DFT results

Co1 Si3 Y3 (C2/m, monoclinic) by DFT (r2SCAN) → volume per atom 20 Å3/atom
Al2 Sn2 Sr1 (I4/mmm, tetragonal) by DFT (r2SCAN) → volume per atom 26 Å3/atom
Ce1 O12 Os3 Tl2 (R3̄m, rhombohedral) by DFT (r2SCAN) → volume per atom 16 Å3/atom
Al4 Ni1 Ru1 Y2 (Amm2, orthorhombic) by DFT (r2SCAN) → volume per atom 18 Å3/atom
Br3 Cu1 Sr1 (Pna2₁, orthorhombic) by r2SCAN+rVV10 → volume per atom 28 Å3/atom
Cu5 Pt1 (C2/m, monoclinic) by DFT (r2SCAN) → volume per atom 12 Å3/atom
Hf1 Li2 Rb2 S4 (C2/m, monoclinic) by DFT (r2SCAN) → volume per atom 23 Å3/atom
Ba3 O9 Pu1 Sc2 (P3̄m1, trigonal) by DFT (r2SCAN) → volume per atom 15 Å3/atom
C1 S2 Y3 (C2/m, monoclinic) by DFT (r2SCAN) → volume per atom 20 Å3/atom
Ca1 O6 Te1 Zn2 (R3, rhombohedral) by DFT (r2SCAN) → volume per atom 12 Å3/atom
Al1 In1 O5 Sr2 (Cmc2₁, orthorhombic) by DFT (r2SCAN) → volume per atom 14 Å3/atom
Nb2 O15 P4 (P1̄, triclinic) by DFT (r2SCAN) → volume per atom 14 Å3/atom; vs observed: volume 13.70 Å³/atom (diffraction)
Na2InF5 (Cmcm) by DFT (r2SCAN) → volume per atom 16 Å3/atom
Cu3 In1 La3 (Cmcm, orthorhombic) by DFT (r2SCAN) → volume per atom 24 Å3/atom
Ca4ScPd5 (P4/mmm) by DFT (r2SCAN) → volume per atom 21 Å3/atom
C6 Mg1 Ta5 (C2/m, monoclinic) by DFT (r2SCAN) → volume per atom 11 Å3/atom